First-principles data

Calculations on trigonal Al2 As1 N1 (space group P3m1) with r²SCAN+SOC (remark: doubtful: the k-mesh, or the interpolation on it, may be too coarse) yield a density of states within about 0.2 eV of the Fermi energy of 0.227 states/eV per atom.
Calculations on hexagonal Ge1 Pt6 Si2 (space group P6̄) with LAK yield a calculated Eg of 0.00 eV.
Calculations on WPt (space group Pmma) (-2% biaxial strain in the (100) plane) with LDA yield a density of states within about 0.2 eV of the Fermi energy of 0.639 states/eV per atom, an average Fermi velocity of 4.194 10⁵ m/s, an E_strained − E_unstrained of 28.27 meV per atom and a half-trace of the in-plane stress tensor (compression negative) of -15.96 GPa.
Calculations on GeTiO4 (space group P63) with HSE06 yield a calculated Eg of 6.08 eV.
Calculations on monoclinic ordered Ga₀.₅Al₀.₅P₀.₇₅As₀.₂₅ (space group Pm) with HSE06@PBE yield a calculated Eg of 2.00 eV.
Calculations on vacancy-ordered double perovskite cesium hexachlorostannate with GW (G0W0@PBE) yield a calculated Eg of 5.24 eV. In the lab, it shows an optical gap of 4.66 eV (diffuse reflectance).
Calculations on rhombohedral Bi1 Fe2 O6 Ti1 (space group R3) (+2.4% uniaxial strain along [1-100], other dimensions held) with GGA-PBEsol (remark: not the ground state) yield a calculated Eg of 0.00 eV.
Calculations on orthorhombic ordered Ge₀.₈₇₅Si₀.₁₂₅ (space group Amm2) (+4.5% shear strain between [001] and [100]) with Tersoff (force field) yield a lowest optical-branch frequency at the BZ center (negative for an imaginary mode) of 107.3 cm^-1.
Calculations on monoclinic ordered Sn₀.₅Si₀.₂₅Ge₀.₂₅O₂ (space group Pm) with HSE06@PBE yield a calculated Eg of 2.96 eV.
With LDA, we obtain for tetragonal dititanium nitride (space group I4₁/amd) (on the lattice of Mo2N) a calculated Eg of 0.00 eV.
With EAM (force field), we obtain for monoclinic Co2 Fe1 Pd1 (space group P2/m) an atomic volume of 12.4 A^3/atom.
With r²SCAN, we obtain for hexagonal tantalum carbide (space group P6₃/mmc) (started as NiAs type) an atomic volume of 11.7 A^3/atom. As measured, TaC (Fm-3m) has a volume of 11.04 Å³/atom (diffraction).
Calculations on paraelectric LiNbO3 (space group R-3c) with SevenNet-l3i5 (machine-learned potential) yield a lowest optical-branch frequency at the BZ center (negative for an imaginary mode) of -201.8 cm^-1.
Calculations on a sheet of BiGaSeTe2 with r²SCAN yield an electron affinity χ of 4.36 eV.
With GGA-PBEsol, we obtain for MgLa2BiO6 (space group R-3) (at 8 GPa) a calculated Eg of 0.00 eV.
Calculations on orthorhombic ordered IrGe₀.₅Si₀.₅ (space group Pmn2₁) with GGA-PBE yield an atomic volume of 15.2 A^3/atom.
Calculations on monoclinic Hf1 O8 Si1 Ti1 Zr1 (space group P2) (+1% biaxial strain in the (100) plane) with r²SCAN (remark: doubtful) yield an electron effective mass m* of 1.21 m_0.
Calculations on hexagonal Mo1 N2 Ti1 (space group P6̄m2) with optB88-vdW yield an E_f of -1.15 eV atom⁻¹.
Calculations on Ga4Al2P3As3 (space group P3m1) (+1% uniaxial strain along [11-20], other dimensions held) with PET-OMat-S+D3(BJ) (machine-learned potential) yield an E_strained − E_unstrained of 0.864 meV per atom and a uniaxial stress σ (positive in tension) of 1.295 GPa.
Calculations on PdNiGe2 (space group P21/c) with GGA-PBEsol yield a density of states within about 0.4 eV of the Fermi energy of 0.339 states/eV per atom.
With GGA-PBEsol, we obtain for orthorhombic Au1 In1 O1 (space group Cmme) (remark: doubtful) a density of states within about 0.2 eV of the Fermi energy of 0.089 states/eV per atom.
Calculations on orthorhombic Ag2 Au1 Sn3 (space group Fmm2) (-2% uniaxial strain along [100]) with GGA-PBEsol yield a density of states within about 0.2 eV of the Fermi energy of 0.344 states/eV per atom, an E_strained − E_unstrained of 2.625 meV per atom and a uniaxial stress σ (positive in tension) of -1.954 GPa.
Calculations on a nanosheet of ordered W₀.₅Mo₀.₅Te₂ (-0.8% biaxial strain in its plane) with HSE06@PBE yield a calculated Eg of 1.59 eV.
Calculations on cubic Fe1 Pd1 (space group Pm3̄m) (at 7.5 GPa) with GGA-PBE yield a lattice parameter along the a axis of 3.009 Å, a volumetric mass density of 9.888 g/cm3, a ⟨dNN⟩ of 2.606 Å and an average distance from the Pd site to its 8 nearest neighbors of 2.606 Å.